[the Wannier-Mott model (on r2SCAN's masses and permittivity)] LiCu₃S₂ (P4̄m2, no. 115): Wannier-Mott exciton radius = 108.0 angstrom, exciton binding energy in the hydrogenic Wannier model = 0.006 eV
[r2SCAN] PbSbO₂Cl (Cmcm, no. 63) (remark: without LO-TO splitting): highest optical phonon frequency at Γ = 579 cm^-1
[PBEsol, for the best-conducting or the mean polarisation] Sc₂Mg₅Sn₂C (R3̄m, no. 166), wavelength: 532, thickness: 10: lowest plasmon energy (best-conducting or mean polarization) = 12.45 eV
[r2SCAN+rVV10] RbCuO (Pnma, no. 62): theoretical E_g = 1.31 eV
[r2SCAN+U] La₂NiO₄ (Immm, no. 71): density = 6.55 g/cm^3, E_hull (compound itself excluded from the hull) = 88 meV/atom [observed: La2NiO4 (Fmmm): density 7.02 g/cm³ (powder, 298 K, from literature cell parameters, X-ray density)]
[r2SCAN] TlMg₂TaO₆ (R3, no. 146): high-frequency dielectric constant ε_∞ (r2SCAN) = 4.51
[r2SCAN] BaPdH₂ (P4/mmm, no. 123): E_f = -0.56 eV/atom
[r2SCAN+rVV10] MoSe2 (P31m): magnetization M = 0.00 μB per atom
[r2SCAN+rVV10] Li₁₀AgN₃ (P6̄m2, no. 187): density = 2.05 g/cm^3, atomisation energy per atom = 2.80 eV/atom, DOS at the Fermi level = 0.001 per eV per atom
[DD-r2SCANH with spin-orbit coupling] double perovskite Cs₂AgAsCl₆: theoretical E_g = 2.77 eV
[optB86b-vdW] Hg2PdF4 (Immm): atomic volume = 18.1 Å³/atom
[PBEsol] Lu₄ReTe₂ (I4/mcm, no. 140): magnetization M = 0.00 μB per atom
[PBEsol] Th₂CuSi₃ (P6̄m2, no. 187): atomic volume = 19.6 Å³/atom
[HSE06] BPS₄ (I222, no. 23): theoretical E_g = 2.95 eV [observed: BPS4 (alloy, Ibam): band gap 3.3 eV (UV-vis-NIR spectroscopy)]
[HSE06] ThHfN2Te (I4mm): atomic volume = 19.5 Å³/atom
[an optimally tuned hybrid (PBE-based)] NaCdO(OH) (Cmcm, no. 63): optimally tuned short-range exact-exchange fraction = 20.2 %, ⟨r²⟩ − ⟨r⟩² of the Wannier function used for tuning = 1.72 Å²
[r2SCAN+rVV10] SrPtZn (Pnma, no. 62): magnetization M = 0.00 μB per atom
[an optimally tuned hybrid with spin-orbit coupling] NaZn₃GaO₅ (P1, no. 1): theoretical E_g = 4.06 eV
[r2SCAN] CaMgSn₂O₆ (R3, no. 146), temperature: 300, carriers: electrons, doping: 19: μ_e (AMSET, 300 K, second-best axis) = 167 cm²/(V s), Fröhlich scattering fraction for electrons in the impurity-free crystal at room temperature = 90 %, electron POP scattering rate at room temperature (undoped crystal) = 28.9 per ps, electron mobility at n = 10¹⁹ cm⁻³ and 300 K (AMSET) = 110 cm²/(V s), electrical conductivity at an electron concentration of 10¹⁹ cm⁻³ and 300 K (AMSET) = 176 S/cm, AMSET-calculated best-axis power factor (PF) at room temperature, maximized over electron concentration = 3.8 μW/(cm K²)
[r2SCAN] rock-salt CaSe (Fm-3m): E_f = -2.33 eV/atom [observed: formation enthalpy -368.2 kJ/mol (B1, 298.15 K)]
[r2SCAN] K₂LaNb₂O₇ (I4/mmm, no. 139): atomic volume = 14.5 Å³/atom
[r2SCAN+rVV10] Be3TiN3 (P-6m2): atomic volume = 7.6 Å³/atom
[r2SCAN] Zr₂P₃S (P4mm, no. 99): atomic volume = 17.0 Å³/atom
[r2SCAN] Li₂HF (P3m1, no. 156): density = 1.43 g/cm^3, E_hull (compound itself excluded from the hull) = 38 meV/atom, atomisation energy per atom = 3.37 eV/atom